Calculated properties

PBEsol predicts that the (001) surface of CeTe (Fm-3m) (6.2 Å film) has an avg. NN distance r_NN of 3.131 Å, a height difference between the highest and lowest nuclei in the film of 3.725 Å and a separation of the closest pair of atoms of 3.131 Å.
PBE gives NbScSi4 (F222) a density of states N(E) averaged over approximately E_F ± 0.2 eV of 0.349 states/eV per atom.
r2SCAN predicts that a two-dimensional structure of Bi2Sb4Te9 has a lattice constant a of 4.326 Å, a lattice constant b of 22.52 Å, an avg. NN distance r_NN of 3.045 Å, a distance between the outermost atomic planes of 7.476 Å and a mean bond length at the Te site for 3-fold coordination of 3.077 Å.
PBEsol gives the (001) surface plane of Pt4Ir (I4/m) (3.9 Å thick film) (remark: doubtful: it includes the strain energy of another functional's geometry) a surface energy γ of 2.41 J/m2.
PET-OMAD-S (machine-learned potential) predicts that Be2Cd2HgTe5 (R3m) has a heat of formation of -0.23 eV/atom.
PBEsol predicts that CdTa2O6 (C2/m) has a m_e* of 0.88 m₀.
BLYP gives a (001) film of FeCoNi (about 12 Å thick (on the ordered crystal's own axes), with Mo for the outermost Fe) an E_vac − E_F of 4.30 eV.
LDA predicts that Sn3S5Se (P3m1) has a C13 of 20.76 GPa, a C33 of 33.72 GPa and a C44 of 13.35 GPa.
r2SCAN gives SnHfGe2Si2N8 (P1) (remark: doubtful: it includes the strain energy of another functional's geometry) a heat of formation of -0.59 eV/atom.
PET-OMat-S (machine-learned potential) gives Zn2HgMgS4 (P3m1) a heat of formation of -0.77 eV/atom.
PBEsol gives the (11-20) surface plane of Ca2NI (R-3m) (3.8 Å thick film) a surface energy γ of 0.44 J/m2.
r2SCAN predicts that SnCoO3 (R-3) has a volume per atom of 11.3 Å³ per atom.
LDA predicts that In2Pt10AsP (Pmmm) has a density of states N(E) averaged over approximately E_F ± 0.4 eV of 0.224 states/eV per atom.
As measured, WSe2 (P63/mmc) has a band gap of 1.2 eV (2H). HSE06@PBE gives 2H-WSe2 (P6_3/mmc) a computed largest energy gap near the Fermi level of 1.429 eV and a computed energy separation between the highest filled and lowest empty states of 1.429 eV.
MACE-MPA-0 (machine-learned potential) gives a neutral Al vacancy (10-fold site) in La3Al11 (C2/m) (28-atom cell, Al-rich) a formation energy E_f of 1.01 eV.
rVV10 predicts that a two-dimensional structure of FeMnP2Te6 (R3) (thickness of 2 layers) has a net magnetic moment μ of 0.27 Bohr magnetons per atom.
SevenNet-0 (machine-learned potential) gives the (010) surface plane of VTiSi4 (Amm2) (7.0 Å thick film) a surface energy γ of 1.58 J/m2.
LDA predicts that NiPtSi2 (Pmn2_1) has a density of states N(E) averaged over approximately E_F ± 0.4 eV of 0.298 states/eV per atom.
rev-vdW-DF2 gives ZrSeTe (P-6m2) (remark: doubtful: the average over energy may be far from the value at the Fermi level itself, and can even change the other way) a density of states N(E) averaged over approximately E_F ± 0.4 eV of 0.490 states/eV per atom.
PBEsol predicts that the (110) surface of Na4H3F (P4/mmm) (7.1 Å film) has an electron affinity of 0.77 eV.
r2SCAN predicts that TiS (P-6m2) (remark: doubtful) has a density of states N(E) averaged over approximately E_F ± 0.2 eV of 0.150 states/eV per atom.
PBEsol gives PtFeNi2 (P4/mmm) a net magnetic moment μ of 1.18 Bohr magnetons per atom.
When bulk NbAs (I41md) is measured, the band gap is 0 eV (a metal, no gap). HSE03 gives the (110) surface plane of NbAs (I4_1md) (4.9 Å thick film) a computed band gap of 0.00 eV.
In experiments on GaP (F-43m), the surface energy is 1.5 J/m² (single crystal, (110) face, indentation bend fracture). PET-OMat-S (machine-learned potential) predicts that the (10-10) surface plane of hexagonal GaP (10.0 Å thick film) has a surface energy γ of 0.64 J/m2.